DFT results

According to DFT (r2SCAN), Au4 Hf1 (space group I4/m) has a density of states within about 0.2 eV of the Fermi level of 0.253 states/eV per atom.
At the DFT (PBEsol) level, Li2RhGa (space group F-43m) shows a density of states within about 0.2 eV of the Fermi level of 0.328 states/eV per atom, a mean Fermi velocity of 7.795 10⁵ m/s, a Drude plasma energy (mean over directions) of 6.550 eV and a resistivity times mean free path, ρλ (mean over directions) of 9.484 10⁻¹⁶ Ω m².
According to DFT (LDA), Al3 Ni1 Ru2 (space group P-3m1) (+4.5% biaxial strain in (0001), no Poisson relaxation) has a density of states within about 0.2 eV of the Fermi level of 0.264 states/eV per atom.
At the r2SCAN+SOC level, ZrPtGa (space group P63/mmc) shows a density of states within about 0.2 eV of the Fermi level of 0.554 states/eV per atom.
At the WC level, L12 TaRh3 (space group Pm-3m) shows a density of states within about 0.2 eV of the Fermi level of 0.529 states/eV per atom and a mean Fermi velocity of 5.306 10⁵ m/s.
According to vdW-DF3-opt2, C1 Si3 (space group Imm2) (-4.5% (001) biaxial strain) has a density of states within about 0.2 eV of the Fermi level of 0.241 states/eV per atom, an energy relative to the unstrained cell of 39.10 meV/atom and a mean in-plane stress, positive in tension of -8.863 GPa.
According to DFT (PBEsol), C1 N2 Nb1 Ti2 (space group Amm2) has a density of states within about 0.2 eV of the Fermi level of 0.701 states/eV per atom, a Drude plasma energy (mean over directions) of 2.971 eV and a resistivity times mean free path, ρλ (mean over directions) of 12.90 10⁻¹⁶ Ω m².
At the r2SCAN+rVV10 level, Pd2 Pt1 Si2 (space group P4/mbm) shows a density of states within about 0.2 eV of the Fermi level of 0.165 states/eV per atom.
At the AM05 level, ordered PtGa0.25Al0.75 (space group P4/mmm) shows a density of states within about 0.2 eV of the Fermi level of 0.346 states/eV per atom.
According to DFT (r2SCAN), Al1 Ca1 Ga1 La1 (space group F-43m) has a density of states within about 0.2 eV of the Fermi level of 0.657 states/eV per atom, a mean Fermi velocity of 5.043 10⁵ m/s, a Drude plasma energy (mean over directions) of 4.497 eV and a resistivity times mean free path, ρλ (mean over directions) of 15.38 10⁻¹⁶ Ω m².
At the LAK level, C1 In1 Y2 (space group R-3m) shows a density of states within about 0.2 eV of the Fermi level of 0.517 states/eV per atom and a mean Fermi velocity of 3.403 10⁵ m/s.
At the vdW-DF2 level, Ti4ZnC2Sb (space group P-6m2) shows a density of states within about 0.2 eV of the Fermi level of 0.653 states/eV per atom.
At the TM level, cubic strontium ferrate(IV) shows a density of states within about 0.2 eV of the Fermi level of 0.223 states/eV per atom, a spin polarisation near the Fermi level of -27.93 % and a largest spin moment on one atom of 2.889 μB. In experiments on SrFeO3 (Pm-3m), the ordered moment is 2.96 μB (for Fe, at 2 K, by neutron diffraction, on a single crystal).
At the DFT (r2SCAN) level, Cd1 Pt4 (space group R-3m) shows a density of states within about 0.2 eV of the Fermi level of 1.143 states/eV per atom.
At the r2SCAN-L level, Ni2Ga2Sn (space group P-3m1) (-1.5% biaxial strain in the (0001) plane) shows a density of states within about 0.2 eV of the Fermi level of 0.257 states/eV per atom and a mean in-plane stress, positive in tension of -3.158 GPa.
At the DFT (PBEsol) level, Ag1 V3 (space group Cmmm) (in the unit cell of V3Zn) shows a density of states within about 0.2 eV of the Fermi level of 0.908 states/eV per atom, a mean Fermi velocity of 3.203 10⁵ m/s, a Drude plasma energy (mean over directions) of 5.298 eV and a resistivity times mean free path, ρλ (mean over directions) of 7.852 10⁻¹⁶ Ω m².